Calculated properties

Compound & Space group & observed & Method & Result \\
\hline
tetragonal VNiPd6 & #123 & - & r2SCAN & maximum integrated spin magnetization within an atomic sphere 1.52 μ_B \\
tetragonal ZrMnAs & #139 & - & r2SCAN & maximum integrated spin magnetization within an atomic sphere 3.50 μ_B; energy difference E_non-AM − E_AM between the most stable non-altermagnetic and altermagnetic orders -19 meV per magnetic atom \\
orthorhombic FeSeO4 & #31 & - & r2SCAN+U & maximum integrated spin magnetization within an atomic sphere 3.47 μ_B; energy difference E_non-AM − E_AM between the most stable non-altermagnetic and altermagnetic orders -2.8 meV per magnetic atom \\
NaLi2GdBi2 & P-3m1 & - & r2SCAN & maximum integrated spin magnetization within an atomic sphere 7.08 μ_B \\
MgCrSi2O6 & C2/c & - & r2SCAN+U & maximum integrated spin magnetization within an atomic sphere 3.13 μ_B \\
Mn3NbO8 & Cc & - & r2SCAN+U & maximum integrated spin magnetization within an atomic sphere 3.29 μ_B; energy difference E_non-AM − E_AM between the most stable non-altermagnetic and altermagnetic orders -5.1 meV per magnetic atom \\
rhombohedral V2CSb & #166 & - & r2SCAN & maximum integrated spin magnetization within an atomic sphere 0.69 μ_B \\
trigonal RbFeMo2O8 & #164 & RbFeMo2O8 (P-3): ordered moment 3.9 μB (for Fe) & r2SCAN+U & maximum integrated spin magnetization within an atomic sphere 4.05 μ_B \\